[GGA-PBEsol] Eu₂O₂Se (P3̄m1), -1% strain applied along the [112̄0] axis: density of states within about 0.2 eV of the Fermi energy = 1.931 states/eV per atom, spin polarization near the Fermi level = 98.41 %, maximum local spin moment = 6.132 μ_B, energy relative to the unstrained structure = 0.562 meV per atom, stress along the uniaxial loading direction (positive for tension) = -1.037 GPa
[r2SCAN+rVV10] Zr₃MnO (Pm3̄m): density of states within about 0.2 eV of the Fermi energy = 0.709 states/eV per atom, spin polarization near the Fermi level = -31.23 %, maximum local spin moment = 4.085 μ_B
[HSE] Sc₂SbBi (P6₃/mmc): density of states within about 0.2 eV of the Fermi energy = 0.143 states/eV per atom, Voigt–Reuss–Hill shear modulus = 40.67 GPa, E_Hill = 101.8 GPa, C11 = 109.5 GPa, C12 = 42.03 GPa, C13 = 49.02 GPa
[r²SCAN] Zn₂Ga₂Sn (P3̄m1): density of states within about 0.2 eV of the Fermi energy = 0.419 states/eV per atom, free-carrier plasma energy averaged over all directions = 9.695 eV, ħω_p,ab = 8.996 eV, c-axis Drude plasma frequency = 10.96 eV, product of resistivity and electron mean free path, averaged over directions = 7.299 10⁻¹⁶ Ω m², resistivity–mean free path product in the basal plane = 8.543 10⁻¹⁶ Ω m²
[GGA-PBEsol] AsSeO (I4/mmm): density of states within about 0.2 eV of the Fermi energy = 0.122 states/eV per atom
[r2SCAN+D3(BJ)] VReS₃Se (P3m1), constrained to the WReS₃Se lattice (remark: doubtful: the cells may be in different spin or electronic states, so their differences needn't come from the stated change): density of states within about 0.2 eV of the Fermi energy = 0.553 states/eV per atom
[HSE12+SOC] VIr3 (Pm-3m), at 3 GPa: density of states within about 0.2 eV of the Fermi energy = 0.302 states/eV per atom, mean magnitude of the group velocity on the Fermi surface = 6.724 10⁵ m/s
[HSE] Nb3Al2 (P4/mbm): density of states within about 0.2 eV of the Fermi energy = 0.293 states/eV per atom
[GGA-PBEsol] Zr₃Ga (Pm3̄n), constrained to the Ti₃Ga lattice: density of states within about 0.2 eV of the Fermi energy = 0.923 states/eV per atom
[SOGGA] PtZnAg₂ (P6̄m2), constrained to the PtAuAg₂ lattice: density of states within about 0.2 eV of the Fermi energy = 0.366 states/eV per atom, free-carrier plasma energy averaged over all directions = 6.879 eV, ħω_p,ab = 7.528 eV, c-axis Drude plasma frequency = 5.351 eV, product of resistivity and electron mean free path, averaged over directions = 9.692 10⁻¹⁶ Ω m², resistivity–mean free path product in the basal plane = 8.111 10⁻¹⁶ Ω m²
[r2SCAN+rVV10] Ru₂CuAl (Fm3̄m): density of states within about 0.2 eV of the Fermi energy = 1.142 states/eV per atom, mean magnitude of the group velocity on the Fermi surface = 3.742 10⁵ m/s
[GGA-PBEsol] MgLaNi2Ge2 (P-3m1): density of states within about 0.2 eV of the Fermi energy = 0.646 states/eV per atom, Voigt–Reuss–Hill shear modulus = 54.81 GPa, E_Hill = 139.9 GPa, C11 = 199.8 GPa, C12 = 69.15 GPa, C13 = 62.14 GPa
[OFR2] Sc₂AgGa (Fm3̄m) (remark: doubtful: the average over energy may be far from the value at the Fermi level itself, and can even change the other way): density of states within about 0.2 eV of the Fermi energy = 0.676 states/eV per atom
[r²SCAN] AlB2-type CrB2 (P6/mmm), +2.25% biaxial strain in the (11-20) plane, other dimensions held: density of states within about 0.2 eV of the Fermi energy = 0.372 states/eV per atom, mean magnitude of the group velocity on the Fermi surface = 3.520 10⁵ m/s, spin polarization near the Fermi level = 61.21 %, maximum local spin moment = 2.197 μ_B, energy relative to the unstrained structure = 13.78 meV per atom, mean in-plane stress σ_∥ (positive = tensile) = 12.08 GPa; vs measured: CrB2 (P6/mmm): ordered moment 0.5 μB (for Cr, in a cycloidal order, by neutron scattering, on a very thin sample)
[MS0] WP₂ (Immm): density of states within about 0.2 eV of the Fermi energy = 0.427 states/eV per atom
[r²SCAN] YRuP (P-62m): density of states within about 0.2 eV of the Fermi energy = 0.271 states/eV per atom